{"compound": "Ga2S2Te", "space_group": "I41md", "system": "+1.6% biaxial strain in the (001) plane", "method": "PBEsol", "E(ε) − E(0) [meV/atom]": 2.191, "average in-plane normal stress (+ tensile, − compressive) [GPa]": 0.977}
{"compound": "HfMoN2", "space_group": "P-3m1", "system": "+0.8% biaxial strain in the (11-20) plane", "method": "SevenNet-l3i5 (machine-learned potential)", "E(ε) − E(0) [meV/atom]": 2.155, "average in-plane normal stress (+ tensile, − compressive) [GPa]": 3.882}
{"compound": "FeNi3", "space_group": "R-3m", "system": "at 12 GPa", "method": "PBEsol", "volume per atom [Å³ per atom]": 10.0, "observed": "FeNi3 (Pm-3m) at ambient pressure: volume = 11.14 Å³/atom (diffraction)"}
{"compound": "InPd2Sr2", "space_group": "C2/c", "method": "r²SCAN", "minimum first-shell coordination distance d_min of Sr [Å]": 3.216, "d_max from Sr to its first coordination shell [Å]": 3.885}
{"compound": "Bi2O2Te", "space_group": "R3m", "system": "at 2 GPa", "method": "LDA", "calculated band gap Eg [eV]": 0.15}
{"compound": "ordered Ga0.5Al0.5N", "space_group": "P3m1", "system": "+1% isotropic strain within the (0001) plane", "method": "PBE", "volume per atom [Å³ per atom]": 11.4}
{"compound": "Ni2CoTeO6", "space_group": "R3", "system": "strained +4.5% in shear between [11-20] and [0001]", "method": "PBEsol", "calculated band gap Eg [eV]": 0.00}
{"compound": "rutile-type ZrO2", "system": "+2.4% isotropic strain within the (001) plane", "method": "PET-MAD-S 1.6 (machine-learned potential)", "E(ε) − E(0) [meV/atom]": 14.41, "average in-plane normal stress (+ tensile, − compressive) [GPa]": 7.302}
{"compound": "PbSbAsO6", "space_group": "P312", "system": "+1% biaxial strain in the (0001) plane", "method": "PBE", "lowest Γ-point phonon frequency excluding acoustic modes (imaginary reported as negative) [cm^-1]": 72.95, "⟨ε∞⟩": 4.603, "mean long-wavelength refractive index": 2.146, "birefringence Δn (ne − no)": -0.059}
{"compound": "TaLi7O6", "space_group": "R3", "system": "uniaxial [1-100] strain of -0.75%", "method": "PET-OMat-S (machine-learned potential)", "E(ε) − E(0) [meV/atom]": 0.214, "uniaxial stress (tension positive) [GPa]": -0.973}
{"compound": "Ta2O5", "space_group": "Pmm2", "method": "PBE", "remark": "doubtful: it includes the strain energy of another functional's geometry", "formation energy per atom [eV atom⁻¹]": -2.87, "observed": "Ta2O5 (β, orthorhombic): formation enthalpy = -2047.3 kJ/mol"}
{"compound": "monoclinic NaOH", "system": "+2% isotropic strain within the (001) plane", "method": "r²SCAN", "remark": "doubtful", "direction-averaged hole mass mh (harmonic mean) [m_e]": 1.516}
{"compound": "ordered Sn0.2Si0.8C", "space_group": "R3m", "method": "optB88-vdW", "remark": "doubtful: it includes the strain energy of another functional's geometry", "formation energy per atom [eV atom⁻¹]": 0.05}
{"compound": "WSnO5", "space_group": "Pmn2_1", "system": "uniaxial [001] strain of -3.6%", "method": "PBE", "conduction-band effective mass [m_e]": 0.72}
{"compound": "Y2HfNbO7", "space_group": "Cm", "method": "AM05", "electronic density of states near the Fermi level (within about 0.4 eV) [states/eV per atom]": 0.145}
{"compound": "orthorhombic PbCl2", "system": "+3.6% isotropic strain within the (010) plane", "method": "PET-OMat-S (machine-learned potential)", "E(ε) − E(0) [meV/atom]": 3.374, "average in-plane normal stress (+ tensile, − compressive) [GPa]": 0.474}